[r²SCAN] AlW₂Hf₂C₃ (P3̄m1), (0001) in-plane biaxial strain of +1.5%: volume = 13.5 Å3/atom
[LDA] SnMg₈SiGe₂ (I4/mmm): volume = 21.6 Å3/atom
[MACE-MPA-0 (machine-learned potential)] Nb₃Ti₂N₅ (R3̄m), (112̄0) in-plane biaxial strain of +1%: volume = 10.5 Å3/atom
[LDA] GaB₂P₃ (P3m1): volume = 14.0 Å3/atom
[PBE] AuIn4 (I4/mmm): volume = 25.1 Å3/atom
[LDA] CrHfSb₂ (P3̄m1), (0001) in-plane biaxial strain of -1%: volume = 21.0 Å3/atom
[r²SCAN] Zn₂MnMg₃O₆ (P3m1), P3m1-ordered, unlike-pair fraction 0%: volume = 12.1 Å3/atom
[PET-MAD-S 1.6 (machine-learned potential)] Ga₃Sc₂BiN₆ (P3m1): volume = 11.1 Å3/atom
[PBE] ordered Ge₂.₅Si₀.₅N₄ (R3̄m), (0001) in-plane biaxial strain of -3%: volume = 9.4 Å3/atom
[PBE+D3(BJ)] InCd₃ (Immm), +0.8% [100] uniaxial strain: volume = 23.4 Å3/atom
[PBE+D4] P (Cmce), (010) in-plane biaxial strain of +2.4%: volume = 18.5 Å3/atom; vs experimental value: unstrained P (Cmce): volume = 19.03 Å³/atom (293 K, diffraction)
[PBEsol] Zn₃CdS₂Te₂ (Cmm2), (010) in-plane biaxial strain of +1%: volume = 25.0 Å3/atom
[PET-OMAD-S (machine-learned potential)] HgZnGaP2 (P2/m): volume = 18.2 Å3/atom
[PBE] LuLaO₃ (P3̄m1): volume = 14.6 Å3/atom
[PBEsol] Sn₂C₃Si₃ (P3m1): volume = 17.0 Å3/atom
[MEAM (force field)] dhcp Al (P6₃/mmc), at p = 1.5 GPa: volume = 16.3 Å3/atom; vs experimental value: Al (Fm-3m) at ambient pressure: volume = 16.60 Å³/atom (diffraction)
[LDA] PtV₃ (Pm3̄n): volume = 13.1 Å3/atom; vs experimental value: volume = 13.89 Å³/atom (diffraction)
[MACE-MPA-0 (machine-learned potential)] Ga₂NP (P3m1): volume = 16.1 Å3/atom
[AM05] Co₂MoB₄ (Immm), (010) in-plane biaxial strain of +3%: volume = 8.3 Å3/atom; vs experimental value: unstrained Co2MoB4 (Immm): volume = 8.34 Å³/atom (diffraction)
[LDA] CrTiC₂ (P4/mmm) (remark: not the ground state; doubtful): volume = 8.8 Å3/atom
[PBE+D3] In3P2As (P3m1): volume = 27.1 Å3/atom
[PET-OMat-S (machine-learned potential)] TiSnBa₂O₆ (Amm2), -1.5% [010] uniaxial strain: volume = 14.1 Å3/atom
[PBEsol] Hf4WSi5 (R-3m), at 3 GPa: volume = 17.5 Å3/atom
[PET-OMat-S (machine-learned potential)] ordered InP₀.₆As₀.₄ (R3m), (0001) in-plane biaxial strain of +2.4%: volume = 28.7 Å3/atom